DFT (r2SCAN) run on CuMgInTe3(100) surface [Cm, No. 8] (remark: may be polar) finished: specific surface energy = 0.41 J m-2
DFT (r2SCAN) run on Pt3Si2 [I4/mmm] finished: enthalpy of formation = -0.35 eV/atom
Boltzmann equation in r²SCAN run on hafnon (HfSiO4) finished: fraction of the phonon thermal conductivity carried by interband tunneling at 300 K (r2SCAN BTE) = 2.00 %, κL anisotropy (max/min) at 300 K from the r²SCAN phonon BTE = 1.15, smallest principal value of the lattice thermal conductivity tensor at 300 K calculated with the r²SCAN functional = 19.34 W m-1 K-1, mean relative spectral width of the phonon modes at 300 K from Boltzmann transport theory at the r²SCAN level = 1.00 %, average lattice thermal conductivity at 300 K from the Boltzmann transport equation with r2SCAN = 20.31 W m-1 K-1; vs measured: thermal conductivity 11 W/(m K) (polycrystal, 295 K)
DFT (r2SCAN) run on Heusler Ni2NbGa finished: density = 8.90 g/cm^3, decomposition energy (negative if stable) = 40 meV/atom, E_coh per atom = 5.00 eV/atom, D(EF) = 0.52 per eV per atom
r²SCAN+rVV10 run on α-SeO2 finished: bulk modulus B0 = 32 GPa
r²SCAN+rVV10 run on Ca2BiF [P2_1/c, No. 14] finished: calculated bandgap energy = 1.48 eV
r²SCAN+rVV10 run on Bi2OSe2 [C2/m, No. 12] finished: density = 7.78 g/cm^3, decomposition energy (negative if stable) = 56 meV/atom, E_coh per atom = 3.39 eV/atom
r²SCAN+U run on orthorhombic Ca3Mn2O7 [Cmc2_1, No. 36] (remark: without scattering by spins) finished: κph,a (300 K, r2SCAN+U BTE) = 4.35 W m-1 K-1, lattice thermal conductivity along the b axis at 300 K (BTE, r2SCAN+U) = 4.64 W m-1 K-1, r²SCAN+U Boltzmann transport lattice thermal conductivity κ_lat along [001] at 300 K = 4.96 W m-1 K-1, largest principal value of the r2SCAN+U BTE lattice thermal conductivity tensor at 300 K = 4.96 W m-1 K-1, directionally averaged isotopically pure lattice thermal conductivity κ_lat at 300 K from the Boltzmann transport equation with r²SCAN+U = 4.66 W m-1 K-1
r²SCAN+rVV10 run on PrBi3Se6 [P21/m] finished: enthalpy of formation = -0.86 eV/atom
DFT (r2SCAN) run on BiNbO4 [P-1, No. 2] finished: calculated direct band gap = 3.04 eV; vs measured: band gap 3.36 eV (powder, diffuse reflectance)
r²SCAN+U run on Ba2Co(SO3)3 [P-1, No. 2] finished: rigidity modulus = 17 GPa, Young's modulus E = 45 GPa
linear response in r²SCAN run on Sr3Sn5 [Cmcm] finished: electron-phonon mass enhancement parameter λ at the r2SCAN level = 0.54
hybrid DFT (HSE06) run on Rb2AuI4 [Cmmm, No. 65] finished: calculated bandgap energy = 0.62 eV
hybrid DFT (HSE06) run on stillwellite-type SrBPO5 finished: calculated bandgap energy = 7.43 eV
r²SCAN+U+rVV10 run on CuGa2(SeO3)4 [P2_1/c, No. 14] finished: enthalpy of formation = -1.22 eV/atom
DFT (r2SCAN) run on Fe6Si2B(21-31) surface [P-62m, No. 189] finished: specific surface energy = 2.37 J m-2